Computed values

When Sn on the Ga site (SnGa) in trigonal YScGaN3 (P3m1, trigonal) (1 in 4) is calculated with DFT (PBEsol), the calculated widest DOS gap near the Fermi level EF is 0.665 eV and the calculated energy gap between occupied and unoccupied states is 0.000 eV. When Mg on the Sn site (MgSn) in tetragonal ordered Si0.5Ge0.25Sn0.25 (P-4m2, tetragonal) (under +2% of biaxial strain in the (001) plane, 12.5% Mg) is calculated with PBE0, the calculated widest DOS gap near the Fermi level EF is 0.386 eV and the calculated energy gap between occupied and unoccupied states is 0.000 eV. When rhombohedral GeSi13 (R3m, rhombohedral) is calculated with DFT (PBE) (remark: doubtful: the k-points may have missed a band edge, or a crossing of bands), the calculated widest DOS gap near the Fermi level EF is 0.666 eV and the calculated energy gap between occupied and unoccupied states is 0.666 eV. We ran PBEsol+D3(BJ) on a neutral H interstitial in alpha-NaAlO2 (R-3m) (52-atom cell) (remark: doubtful) and found that its calculated widest DOS gap near the Fermi level EF is 1.685 eV. We ran DFT (PBEsol) on Ti substituting for In in InAlS3 (R3c) (1 in 6) and found that its calculated widest DOS gap near the Fermi level EF is 1.139 eV and its calculated energy gap between occupied and unoccupied states is 0.000 eV. When Nb on the Ti site (NbTi) in La2Ti2O7 pyrochlore (1 in 8) is calculated with WC (remark: doubtful: the moment doesn't fit the electron count, so bands are partly filled on this k-mesh), the calculated widest DOS gap near the Fermi level EF is 2.929 eV and the calculated energy gap between occupied and unoccupied states is 0.000 eV. In experiments on undoped La2Ti2O7 (P21), the optical gap is 4.0 eV. We ran HSE06@PBE on a neutral missing Sn atom (VSn) (site 2 of 2) in a sheet of Sn3PbO4 (32-atom cell) and found that its calculated widest DOS gap near the Fermi level EF is 1.950 eV and its calculated energy gap between occupied and unoccupied states is 1.716 eV. We ran hybrid DFT (HSE06) on monoclinic ordered Ge0.5Si2.5N4 (Pm, monoclinic) and found that its calculated widest DOS gap near the Fermi level EF is 5.648 eV and its calculated energy gap between occupied and unoccupied states is 5.648 eV. We ran DFT (PBEsol) on wurtzite GaP (P63mc) and found that its calculated widest DOS gap near the Fermi level EF is 1.295 eV and its calculated energy gap between occupied and unoccupied states is 1.295 eV. In experiments on GaP (P63mc), the band gap is 2.19 eV (nanostructure, film, 10 K, photoluminescence excitation). We ran PBEsol+D3 on neutral antisite Al on the P sublattice (AlP) (site 7 of 7) in monoclinic GaAl6P7 (Cm, monoclinic) (42-atom cell) and found that its calculated widest DOS gap near the Fermi level EF is 0.302 eV and its calculated energy gap between occupied and unoccupied states is 0.000 eV. When Sb on the Se site (SbSe) (next to 3 W) in hexagonal ordered W0.5Mo0.5Se2 (P-6m2, hexagonal) (6.25% Sb) is calculated with rev-vdW-DF2, the calculated widest DOS gap near the Fermi level EF is 0.789 eV and the calculated energy gap between occupied and unoccupied states is 0.000 eV. Measurements on W0.5Mo0.5Se2 (monolayer, P63/mmc) find an optical gap of 1.65 eV (monolayer, 12 K, photoluminescence). We ran DFT (PBEsol) on Ga on the Si site (GaSi) in orthorhombic MnSiN2 (Pna21, orthorhombic) (1 in 8) and found that its calculated widest DOS gap near the Fermi level EF is 1.154 eV and its calculated energy gap between occupied and unoccupied states is 0.000 eV. Experimentally, undoped MnSiN2 (Pna21) has a band gap of 3.5 eV (powder, diffuse reflectance).